PBE+U predicts that AgVGe₂O₆ (No. 15) has a heat of formation of -1.93 eV/atom.
PBE+U gives GdRhZn (No. 62) a length of lattice vector a of 7.020 Å, a unit-cell edge length b of 4.109 Å and a lattice constant c of 8.137 Å.
rigid-ion Morse (force field) gives ordered Sn₀.₅Ge₀.₅O₂ (No. 65) (ε_[100] = +1.5%, uniaxial) (remark: without LO-TO splitting) a highest-frequency Γ mode without LO–TO splitting of 906 cm^-1.
GGA-PBE predicts that ordered CuGa₀.₅In₀.₅S₂ (No. 82) has a heat of formation of -0.53 eV/atom.
GGA-PBEsol predicts that Si₂CGe (No. 160) (ε_[0001] = +1%, uniaxial) has a density of electronic states g(E) within roughly 0.2 eV on either side of the Fermi level of 0.232 states/eV per atom.
In experiments on unstrained ZrO2 (P42/nmc), the volume is 11.16 Å³/atom (diffraction). PW91 gives ZrO2 (P42/nmc) (+2% uniaxial strain along [001]) a mean atomic volume of 11.7 A^3/atom.
DFT-LDA gives ordered Sn₀.₂Si₀.₈C (No. 160) (+2% biaxial strain in (101̄0), no Poisson relaxation) an energy difference ΔE with respect to the unstrained lattice of 14.22 meV/atom and an average in-plane normal stress (+ tensile, − compressive) of 9.815 GPa.
rev-vdW-DF2 predicts that AlNbTe₄ (No. 23) (+6.75% shear deformation between [010] and [001]) has a ⟨dNN⟩ of 2.637 Å, a shortest Nb–neighbor distance in the first coordination shell of 2.630 Å and a longest Nb–neighbour distance in the first coordination sphere of 2.638 Å.
SevenNet-0 (machine-learned potential) predicts that RuVO₃ (No. 161) (remark: not the ground state; doubtful: it relaxed to a cell whose proportions differ from the given one's by over 8%; without LO-TO splitting) has a highest-frequency Γ mode without LO–TO splitting of 537 cm^-1.
When unstrained GaN (P63mc) is measured, the density is 6.1 g/cm³ (298 K). When unstrained GaN (α, P63mc) is measured, a = 3.189, c = 5.184 Å. GGA-PBE predicts that hexagonal GaN ((0001) plane strained biaxially by +0.75%) has a length of lattice vector a of 3.243 Å, a lattice constant c of 5.226 Å, a ρ of 5.844 g cm⁻³, a ⟨dNN⟩ of 1.977 Å, a shortest Ga–neighbor distance in the first coordination shell of 1.977 Å and a longest Ga–neighbour distance in the first coordination sphere of 1.977 Å.
In experiments on CaSe (Fm-3m), the smallest direct gap is 4.9 eV. GGA-PBEsol predicts that rock-salt CaSe (Fm-3m) has a calculated direct gap Eg,dir of 2.904 eV.
MACE-MPA-0 (machine-learned potential) gives RbMg₂AsSe (No. 119) a heat of formation of -0.78 eV/atom.
GGA-PBE gives LaNdO₃ (No. 156) a largest atomic spin magnetic moment of 2.799 μB.
r²SCAN predicts that HfWO₄ (No. 65) has a density of electronic states g(E) within roughly 0.2 eV on either side of the Fermi level of 0.718 states/eV per atom.
GGA-PBEsol gives ordered CdS₀.₅Te₀.₅ (No. 156) ((0001) plane strained biaxially by +4.5%) an energy difference ΔE with respect to the unstrained lattice of 26.52 meV/atom and an average in-plane normal stress (+ tensile, − compressive) of 3.204 GPa.
MACE-MPA-0 (machine-learned potential) predicts that MnCoPtNi₉ (No. 99) has a c44 of 127.7 GPa, an isotropic Poisson ratio (VRH) of 0.293, an aggregate compressional wave velocity VP of 5.786 km s⁻¹, an isotropic aggregate VS of 3.131 km s⁻¹ and a θD from elastic constants of 460.1 K.
revPBE gives Zr₂TiC₃ (No. 164) a density of electronic states g(E) within roughly 0.2 eV on either side of the Fermi level of 0.153 states/eV per atom.
GGA-PBE predicts that ordered HgS₀.₅Te₀.₅ (No. 166) (at the lattice parameters of Pb₂STe) has a density of electronic states g(E) within roughly 0.2 eV on either side of the Fermi level of 0.687 states/eV per atom and a ⟨vF⟩ of 4.292 10⁵ m/s.
As measured, PbTiO3 (P4mm) has a volume of 12.63 Å³/atom (diffraction). r²SCAN gives tetragonal PbTiO₃ (No. 99) (remark: doubtful: it relaxed to a cell whose proportions differ from the given one's by over 8%) a mean atomic volume of 13.0 A^3/atom.
GGA-PBEsol gives BeZn2SSe2 (P3m1) a θD from elastic constants of 331.7 K.
GGA-PBEsol predicts that Mo₃CB₂ (No. 38) (at the lattice parameters of Ta₃CB₂) has a density of electronic states g(E) within roughly 0.4 eV on either side of the Fermi level of 0.506 states/eV per atom.
GGA-PBE gives ordered ScAl₀.₅Ga₀.₅As₂ (No. 123) a calculated bandgap energy of 0.00 eV.
GGA-PBEsol gives Ni₂Ag₃Al₃ (No. 99) (at the lattice parameters of Ni₂Cu₃Al₃) a density of electronic states g(E) within roughly 0.2 eV on either side of the Fermi level of 0.302 states/eV per atom.
Measurements on Ru (P63/mmc) find a bulk modulus of 320.8 GPa (300 K). DFT-LDA predicts that face-centered cubic Ru has a bulk modulus B0 of 363 GPa.